{"compound": "TiHf3Zr4Ge4", "space_group": "I-42m", "method": "DFT-PBEsol", "volume [Å³/atom]": 19}
{"compound": "ordered MgS0.2Se0.8", "space_group": "R3m", "method": "optB88-vdW", "mean electron mass [m_e]": 0.21}
{"compound": "Al3Ga2P3As2", "space_group": "R3m", "method": "optB88-vdW", "remark": "doubtful: it includes the strain energy of another functional's geometry", "energy of formation [eV/atom]": -0.6}
{"compound": "PtScAs", "space_group": "F-43m", "method": "SCAN", "volume [Å³/atom]": 19}
{"compound": "Sc2LuLi3Te6", "space_group": "P-31m", "method": "DFT-HSE06", "remark": "doubtful: it includes the strain energy of another functional's geometry", "energy of mixing from LiLuTe2 and LiScTe2 in the P-3m1 structure [meV/atom]": 3.360}
{"compound": "CoRhW2", "space_group": "I4/mmm", "method": "SOGGA", "density of states within about 0.2 eV of the Fermi level [states/eV per atom]": 0.507, "mean Fermi velocity [10⁵ m/s]": 6.357}
{"compound": "O1-nickel dioxide", "system": "+1.6% axial strain along [1-100] at fixed cross-section", "method": "SevenNet-0+D3(BJ) (machine-learned potential)", "remark": "without LO-TO splitting", "top optical phonon [cm-1]": 512}
{"compound": "AlY2CaO", "space_group": "P4/mmm", "method": "DFT-r2SCAN", "energy of formation [eV/atom]": -1.5}
{"compound": "Al6As5Sb", "space_group": "C222", "system": "at 3 GPa", "method": "GFN1-xTB (tight binding)", "volume [Å³/atom]": 21}
{"compound": "Au2Cs2Se3S", "space_group": "Amm2", "method": "DFT-HSE06", "volume [Å³/atom]": 33}
{"compound": "InNbO4 (indium niobate)", "space_group": "I41/a", "method": "SevenNet-0 (machine-learned potential)", "energy of formation [eV/atom]": -2.1}
{"compound": "Au2HgSiTe4", "space_group": "I-42m", "method": "DFT-r2SCAN", "volume [Å³/atom]": 31}
{"compound": "RhTa", "space_group": "P4/nmm", "method": "MS-PBEl", "density of states within about 0.2 eV of the Fermi level [states/eV per atom]": 0.862, "mean Fermi velocity [10⁵ m/s]": 3.912}
{"compound": "TiZnIn2", "space_group": "P4/mmm", "method": "DFT-HSE06", "volume [Å³/atom]": 19}
{"compound": "zinc-blende Si0.5Ge0.5", "space_group": "F-43m", "system": "at a pressure of 4.5 GPa", "method": "WC", "calculated smallest direct gap [eV]": 2.060}
{"compound": "Ga3Ru2", "space_group": "I4/mmm", "system": "+1.5% axial strain along [100] at fixed cross-section", "method": "DFT-PBEsol", "density of states within about 0.2 eV of the Fermi level [states/eV per atom]": 0.422, "energy relative to the unstrained cell [meV/atom]": 2.942, "uniaxial stress, positive in tension [GPa]": 4.473}
{"compound": "Al2Cu3Ni", "space_group": "P-3m1", "method": "rev-vdW-DF2", "density of states within about 0.2 eV of the Fermi level [states/eV per atom]": 0.510}
{"compound": "MoAg", "space_group": "Amm2", "method": "LAK", "calculated band gap [eV]": 0.0}
{"compound": "TiNiGa", "space_group": "P-62m", "observed": "volume 14.08 Å³/atom (diffraction)", "method": "DFT-PBEsol", "volume [Å³/atom]": 13}
{"compound": "BaLiCu2", "space_group": "R3m", "method": "DFT-HSE06", "calculated band gap [eV]": 0.0}
{"compound": "ordered Si0.5Sn0.5", "space_group": "Amm2", "method": "DFT-PBEsol", "lattice constant a [Å]": 4.221, "lattice constant b [Å]": 8.476, "lattice constant c [Å]": 12.03, "density [g/cm³]": 4.532, "mean distance to the nearest neighbour [Å]": 2.546}
{"compound": "ordered Ga0.8Al0.2Sb", "space_group": "I-4m2", "method": "DFT-r2SCAN", "density [g/cm³]": 5.243, "mean distance to the nearest neighbour [Å]": 2.659, "lattice constant a [Å]": 4.349, "lattice constant c [Å]": 30.63, "mean distance from the Sb site to its 4 nearest neighbours [Å]": 2.660}
{"compound": "kesterite ZnCu2GeTe4", "method": "revM11", "remark": "doubtful", "calculated band gap [eV]": 4.6}
{"compound": "MoRuNb2", "space_group": "C2/m", "method": "DFT-PBEsol", "bulk modulus [GPa]": 241}